Calculated properties

rhombohedral ordered AlP0.5As0.5 (No. 160), (11-20) facet, slab thickness = 7.9 Å
functional: HSE06
electron affinity: 4.11 eV

alpha-NaFeO2, (11-20) facet, slab thickness = 6.1 Å
functional: r2SCAN
remark: not the ground state
electron affinity: 1.80 eV

Bi3SbSe3Te3, sheet
functional: PBE+D3
remark: doubtful
electron affinity: 4.78 eV

orthorhombic GeS, sheet, layer count 1
functional: LDA
remark: doubtful: it relaxed to a cell whose proportions differ from the given one's by over 8%
electron affinity: 3.47 eV
experiment: GeS (Pnma): electron affinity = 4.11 eV (photoemission ionisation energy minus band gap)